TaMo (R$\bar{3}$m) / PBEsol / density of states within about 0.4 eV of the Fermi level: 0.770 states/eV per atom / energy relative to the Cmmm order: -18.86 meV/atom
Ti$_{3}$CN$_{2}$ (Cmmm) / rSCAN / density of states within about 0.4 eV of the Fermi level: 0.344 states/eV per atom
Hf$_{5}$ZrN$_{6}$ (P2/m), biaxially strained by -1% in the (001) plane / PBEsol / density of states within about 0.4 eV of the Fermi level: 0.277 states/eV per atom / energy relative to the unstrained cell: 3.778 meV/atom / mean in-plane stress, positive in tension: -5.050 GPa
Mg2Pt2TlHgSi2 (P3m1), +1.6% biaxial strain in the (0001) plane / PBE / density of states within about 0.4 eV of the Fermi level: 0.316 states/eV per atom / energy relative to the unstrained cell: 4.194 meV/atom / mean in-plane stress, positive in tension: 2.299 GPa
Al2Pt (I4/mcm) / r2SCAN / density of states within about 0.4 eV of the Fermi level: 0.366 states/eV per atom
TaSe2 (Pa-3) / PBEsol / density of states within about 0.4 eV of the Fermi level: 0.991 states/eV per atom
TaNb$_{3}$Co$_{8}$ (P3m1), antiferromagnetic order between adjacent (11$\bar{2}$0) planes / vdW-DF / density of states within about 0.4 eV of the Fermi level: 1.486 states/eV per atom / largest spin moment on one atom: 0.008 μB
TiCrAlC (P6$_{3}$mc) / PBEsol / density of states within about 0.4 eV of the Fermi level: 0.543 states/eV per atom
Li$_{2}$SrTa$_{2}$Se$_{7}$ (I4/mmm) / PBE / density of states within about 0.4 eV of the Fermi level: 0.261 states/eV per atom
V$_{2}$TaNbO$_{8}$ (Immm), uniaxial [001] strain of +1.6% / PBE / density of states within about 0.4 eV of the Fermi level: 0.507 states/eV per atom / spin polarisation near the Fermi level: 86.64 % / largest spin moment on one atom: 1.677 μB / energy relative to the unstrained cell: 2.495 meV/atom / uniaxial stress, positive in tension: 4.743 GPa
Ni3SSe2 (Cmcm) / PBEsol / density of states within about 0.4 eV of the Fermi level: 1.040 states/eV per atom
Ni$_{3}$O$_{4}$ spinel / r2SCAN (remark: not the ground state; doubtful) / density of states within about 0.4 eV of the Fermi level: 0.615 states/eV per atom
Ti2MgS4 (Fd-3m), at 9 GPa / PBEsol / density of states within about 0.4 eV of the Fermi level: 0.632 states/eV per atom
WMo$_{3}$Te$_{8}$ (Pm) / PBE+rVV10L / density of states within about 0.4 eV of the Fermi level: 0.341 states/eV per atom
TaSi5C6 (P3m1), +2% biaxial strain in the (0001) plane / GFN1-xTB (tight binding) / density of states within about 0.4 eV of the Fermi level: 0.218 states/eV per atom / energy relative to the unstrained cell: 12.20 meV/atom / mean in-plane stress, positive in tension: 8.136 GPa
NbW$_{2}$MoSi$_{8}$ (P2/m), biaxially strained by +1% in the (010) plane / r2SCAN / density of states within about 0.4 eV of the Fermi level: 0.199 states/eV per atom
Zr$_{3}$TiPt$_{4}$Si$_{4}$ (Pm), biaxially strained by -1% in the (001) plane / PBEsol (remark: doubtful: the average over energy may be far from the value at the Fermi level itself, and can even change the other way) / density of states within about 0.4 eV of the Fermi level: 0.320 states/eV per atom
NbW$_{3}$Se$_{8}$ (P$\bar{6}$m2) / rVV10 / density of states within about 0.4 eV of the Fermi level: 0.258 states/eV per atom / shear modulus (Hill average): 30.20 GPa / Young's modulus (Hill average): 75.56 GPa / elastic constant C11: 162.6 GPa / elastic constant C12: 41.41 GPa / elastic constant C13: 13.95 GPa
Ruddlesden-Popper Sr$_{3}$Mo$_{2}$O$_{7}$ (I4/mmm) / PBEsol / density of states within about 0.4 eV of the Fermi level: 0.351 states/eV per atom
FeSe (iron selenide) (Cmme), +2.4% equibiaxial strain in (001), other strain components zero / rev-vdW-DF2 / density of states within about 0.4 eV of the Fermi level: 0.647 states/eV per atom / largest spin moment on one atom: 1.575 μB / energy relative to the unstrained cell: 6.981 meV/atom / mean in-plane stress, positive in tension: 2.424 GPa
Cr$_{3}$P (I$\bar{4}$2m), biaxially strained by -1% in the (110) plane / PW91 / density of states within about 0.4 eV of the Fermi level: 1.011 states/eV per atom
KBa$_{2}$Ta$_{3}$O$_{9}$ (P$\bar{3}$m1) / RPBE / density of states within about 0.4 eV of the Fermi level: 0.193 states/eV per atom
Hf$_{2}$NbTi$_{3}$C$_{6}$ (C2/m), biaxially strained by -1.2% in the (001) plane / SCAN / density of states within about 0.4 eV of the Fermi level: 0.187 states/eV per atom
HfTaC$_{2}$ (P2/m), using the TiTaC$_{2}$ cell parameters / PBE / density of states within about 0.4 eV of the Fermi level: 0.237 states/eV per atom
La$_{2}$CoIn$_{5}$Ga$_{5}$ (I$\bar{4}$m2), biaxially strained by -0.5% in the (100) plane / r2SCAN / density of states within about 0.4 eV of the Fermi level: 0.299 states/eV per atom / energy relative to the unstrained cell: 0.242 meV/atom / mean in-plane stress, positive in tension: -0.442 GPa
Sn$_{5}$SbAs$_{6}$ (Cm), biaxially strained by -1% in the (100) plane / PBE+D3(BJ) / density of states within about 0.4 eV of the Fermi level: 0.391 states/eV per atom
GaB2Sb3 (P3m1) / PBEsol / density of states within about 0.4 eV of the Fermi level: 0.161 states/eV per atom
TaWMo2Se8 (P3m1) / r2SCAN / density of states within about 0.4 eV of the Fermi level: 0.186 states/eV per atom
As3Ga3N4Sb2 (P3m1), at 1 GPa / LDA / density of states within about 0.4 eV of the Fermi level: 0.326 states/eV per atom
Sn$_{4}$S$_{5}$Te$_{3}$ (Cm), biaxially strained by -1.5% in the (100) plane / LDA / density of states within about 0.4 eV of the Fermi level: 0.226 states/eV per atom
spinel MgV$_{2}$O$_{4}$ (Fd$\bar{3}$m) / PBE+U (remark: not the ground state) / density of states within about 0.4 eV of the Fermi level: 0.413 states/eV per atom / spin polarisation near the Fermi level: 100 % / largest spin moment on one atom: 1.892 μB; vs experimental value: ordered moment = 0.47 μB (for V, the component along c, at a low temperature, by neutron diffraction, on a single crystal)
LiC12 (P6/mmm) / LDA / density of states within about 0.4 eV of the Fermi level: 0.124 states/eV per atom